Cr1 Mo1 Ni2 (P4/mmm) (+1.2% biaxial strain in the (001) plane) was studied in GGA-PBE (remark: doubtful), where its a equals 2.581 Å, its unit-cell edge length c equals 7.410 Å, its density equals 8.923 g/cc, its mean nearest-neighbour (NN) spacing equals 2.526 Å, its distance from molybdenum to the closest atom in its first coordination shell equals 2.581 Å and its longest Mo bond length in the first coordination shell equals 2.698 Å.
Within PBE+U, CaMnCO4 (Ccc2) is found to have a net magnetic moment μ of 0.0 μ_B/atom.
CoCu3 (Cmmm) (+1.5% biaxial strain in the (001) plane) was studied in GGA-PBEsol, where its longest Cu bond length in the first coordination shell equals 2.559 Å and its relative change in the (001) interplanar spacing equals -0.945 %.
Within r²SCAN, BaTi2O5 (C2/m) (-1.5% biaxial strain in the (001) plane) is found to have a hole effective mass (harmonic mean over directions) of 4.626 m_e.
Cd1 O2 Zn1 (P3m1) (+2% uniaxial strain along [0001]) was studied in GGA-PBEsol, where its average transverse strain equals -0.820 %.
Within GGA-PBE, Al1 In1 O6 Sc1 Y1 (R3) (+3% uniaxial strain along [1-100]) (remark: doubtful) is found to have a hole effective mass (harmonic mean over directions) of 1.660 m_e.
Within GGA-PBEsol, Cd8 S1 Se7 (Pm) (+6.75% shear strain between [100] and [001]) is found to have a calculated E<sub>g</sub> of 0.5 eV.
BC8 carbon (-2.4% biaxial strain in the (110) plane) was studied in SCC-DFTB (tight binding), where its CBM effective mass equals 0.55 m_e. Experimentally, unstrained C (diamond, Fd-3m) has an electron mass of 0.386 m_e (single crystal, conductivity, time-resolved cyclotron resonance).
wurtzite GaP (P63mc) was studied in DFT-LDA, where its volume per atom equals 20 Å³/atom. Experimentally, GaP (F-43m) has a volume of 20.24 Å³/atom (diffraction).
Within PET-MAD-S 1.6 (machine-learned potential), an ultrathin sheet of B2 N1 P1 (-0.8% uniaxial strain along a shortest lattice vector) is found to have an E(ε) − E(0) of 1.381 meV/atom and an in-plane uniaxial stress (+ tensile, − compressive) of -1.418 N/m.
Within DFT-LDA, TaNbN2 (C2) (remark: doubtful: it includes the strain energy of another functional's geometry) is found to have an energy relative to the Imm2 ordering of -1.126 meV/atom.
O4 P4 Se1 Te1 (C2/m) was studied in PBE+D3(BJ), where its mean distance between the P site and its first-shell neighbors equals 2.402 Å.